Simulation summary

InAgO₂ in No. 51 by GGA-PBE => calculated band gap 0.00 eV; vs expt.: InAgO2 (R-3m): optical gap 2.1 eV (from a Tauc plot, at an unstated temperature, by diffuse reflectance, on a powder)
WSSe in P-3m1 by GGA-PBE (remark: doubtful: it includes the strain energy of another functional's geometry) => energy relative to the P3m1 ordering 1.733 meV/atom
ZrRu₂PbO₆ in No. 123 by LDA (remark: doubtful) => average volume per atom 11.4 Å³/atom
α-WSi₂, -2.25% uniaxial strain along [100] by PET-OMAD-S (machine-learned potential) => average volume per atom 13.2 Å³/atom; vs expt.: unstrained WSi2 (I4/mmm): volume 13.48 Å³/atom (diffraction)
Al₅P₄As in No. 44, -3% uniaxial strain along [100] by HSE06@PBE => calculated band gap 1.79 eV
GeZr2SnO8 in Amm2 by MACE-MPA-0 (machine-learned potential) => average volume per atom 11.5 Å³/atom
Al₂SbAs in No. 115, P-4m2 order by LDA => calculated band gap 0.67 eV
Ni₂Pd₂SiGe₃ in No. 6, -1% biaxial strain in the (001) plane by GGA-PBEsol => longest Pd–neighbour distance in the first coordination sphere 2.897 angstrom, strain perpendicular to the (001) plane 1.151 %
Ga₂AlIn₃P₃As₃ in No. 159 by GFN1-xTB (tight binding) => configurational energy relative to the ordered P31m structure containing 67% unlike pairs -0.419 meV/atom
MgCdSe2 in P3m1 by LDA => lowest q = 0 optical phonon frequency ν_opt (minus sign if imaginary) 37.19 cm-1
AlGaAg₂O₄ in No. 187, -1.6% biaxial strain in the (10-10) plane by GGA-PBE => average volume per atom 11.7 Å³/atom
Sn₃Ge₂SiN₈ in No. 12 by GGA-PBEsol => a-axis length 10.44 angstrom, unit-cell parameter b 6.039 angstrom, c lattice constant 6.093 angstrom, crystallographic density Dx 6.754 g/cm³, average nearest-neighbor distance ⟨dNN⟩ 1.986 angstrom, ∠(a, c) of the conventional cell 124.8 deg
ZnCd₂Te₃ in No. 156, -2.4% biaxial strain in the (0001) plane by GGA-PBEsol => calculated min. direct gap 0.599 eV
1T-PtSe₂ in No. 164, +2.4% uniaxial strain along [1-100], other dimensions held by PBE+D3(BJ) => density of states within about 0.2 eV of the Fermi energy 0.237 states/eV per atom, elastic strain energy 6.579 meV/atom, uniaxial stress (tension positive) 4.353 GPa
Cu₅PtGd in No. 62 by PBE+U => magnetic moment 1.02 μB per atom
CdZnSe2 in P3m1 by SCAN => electron effective mass 0.10 m0
wurtzite AlAs by HSE06@PBE => calculated band gap 2.38 eV; vs expt.: AlAs (F-43m): band gap 2.16 eV (approximate)
NiHfSi in No. 216, +2.25% uniaxial strain along [001] by SCAN => elastic strain energy 6.267 meV/atom, uniaxial stress (tension positive) 5.433 GPa
SnHfO₄ in No. 115 by GW (G₀W₀@PBE) => calculated min. direct gap 3.058 eV
SnGeO₄ in No. 65, +4.5% uniaxial strain along [100], other dimensions held by rigid-ion Morse (force field) (remark: without LO-TO splitting) => highest Γ-point phonon frequency 867 cm-1
Ni₂FeTeO₆ in No. 146, +2% biaxial strain in the (0001) plane by GGA-PBE (remark: not the ground state) => average volume per atom 11.2 Å³/atom
Ni₃PtGeSi₃ in No. 6, -3% uniaxial strain along [100] by r²SCAN => calculated band gap 0.00 eV
AlIn₂As₂Sb in No. 44 by LDA => lowest q = 0 optical phonon frequency ν_opt (minus sign if imaginary) 46.17 cm-1
Ti₂MoNbSi₄ in No. 25 by GGA-PBEsol => density of states within about 0.2 eV of the Fermi energy 0.500 states/eV per atom
V₄HfS₅Se₅ in No. 156, at 4 GPa by PBE+D3(BJ) => relative change in volume ΔV/V0 -7.715 %
LaNbO4 in P-4m2 by GGA-PBE => ΔEf -2.83 eV per atom
Ni₃Pt₃CoMn in No. 115 by PET-OMat-S (machine-learned potential) => incompressibility 179 GPa
AsF5 in P63/mmc by rev-vdW-DF2 (remark: doubtful) => hole effective mass (harmonic mean over directions) 8.920 m0
Sn₂S₃Se in No. 156 by PW91 (remark: doubtful) => density of states within about 0.2 eV of the Fermi energy 0.161 states/eV per atom
Pb₂MnTaSi₂ in No. 12 by revPBE => magnetic moment 0.55 μB per atom
SnC3O8 in Cmmm by GGA-PBEsol => crystallographic density Dx 4.276 g/cm³, average nearest-neighbor distance ⟨dNN⟩ 1.566 angstrom, a-axis length 6.393 angstrom, unit-cell parameter b 6.751 angstrom, c lattice constant 5.088 angstrom, mean C-site bond distance (CN = 6) 1.793 angstrom
Al₄InN₅ in No. 160 by GGA-PBEsol => average volume per atom 11.4 Å³/atom